DFT results

Calculations on ordered Ge0.25Si0.75 (Pmn21, no. 31) (biaxially strained by +1.5% in the (001) plane, cell otherwise fixed) with GFN1-xTB (tight binding) yield a calculated energy gap of 0.40 eV.
Calculations on Cr2WVN4 (chromium tungsten vanadium nitride) (P3m1, no. 156) with PW91 yield a density of electronic states g(E) within roughly 0.4 eV on either side of the Fermi level of 0.566 states/eV per atom.
With GGA-PBEsol, we obtain for TaAs (I41md) (+0.5% biaxial strain in the (001) plane) a strain energy per atom of 0.675 meV per atom and a mean in-plane normal stress in the tension-positive convention of 1.482 GPa.
With DFT-LDA, we obtain for hcp Co (uniaxial [0001] strain of -1%) a magnetic moment per atom of 1.51 μB per atom. Experiment gives unstrained Co (P63/mmc) a saturation moment per atom of 1.7 μB (bulk).
With GGA-PBEsol, we obtain for 4H-CdTe (P63mc) a calculated Eg^dir of 0.694 eV. In experiments on CdTe (F-43m), the band gap is 1.56 eV (0 K).
Calculations on a 2D sheet of SSeTi with PET-OMat-S (machine-learned potential) yield a lowest Γ-point phonon frequency excluding acoustic modes (imaginary reported as negative) of 74.15 cm⁻¹.
Calculations on Sc2AlN3 (scandium aluminum nitride) (I4/mmm, no. 139) (+3% axial strain along [110] at fixed cross-section) with GGA-PBE yield an average nearest-neighbour interatomic distance of 2.099 Å, a shortest N–neighbor distance in the first coordination shell of 2.077 Å and a first-shell N bond distance (max.) of 2.336 Å.
Calculations on a 2D sheet of NbSSe with GGA-PBE yield a lowest Γ-point phonon frequency excluding acoustic modes (imaginary reported as negative) of 151.1 cm⁻¹.
Calculations on Pd2Si (P63/mmc) with PET-OMat-S (machine-learned potential) yield an atomic volume of 14.4 Å^3/atom. As measured, Pd2Si (P-62m) has a volume of 13.94 Å³/atom (diffraction).
With HSE06@PBE, we obtain for Cd3SSe2 (R3, no. 146) (biaxially strained by +3% in the (0001) plane) a calculated Eg^dir of 1.422 eV.
Calculations on AlB7N8 (Cm) with PBE+D3(BJ) yield a ΔEf of -1.12 eV/atom.
Calculations on NbMo3SSe7 (P3m1) with PBE+D3(BJ) yield a density of 6.799 g/cm^3, an average nearest-neighbour interatomic distance of 2.522 Å, a lattice parameter along the a axis of 3.294 Å, a c lattice constant of 25.11 Å and a ⟨dNN⟩ (Nb site, 6-fold coordination) of 2.568 Å.